1. CrF3 in R-3c: PBE0 (remark: in its own antiferromagnetic order) magnetic moment 0.00 Bohr magnetons per atom
2. trirutile-type nickel tantalate, on the r2SCAN structure: hybrid DFT (HSE06) (remark: on the structure from r²SCAN) ε_∞ 4.83
3. Ba2GdInSe5 in Cmc21, on the r2SCAN+rVV10 structure: CAM-B3LYP calculated smallest direct band-gap energy E_g,dir 4.56 eV [measured: band gap = 2.24 eV (diffuse reflectance)]
4. Ba2YCu4O8 in Cmmm: DFT (r2SCAN) spin moment at the Cu site 0.48 μB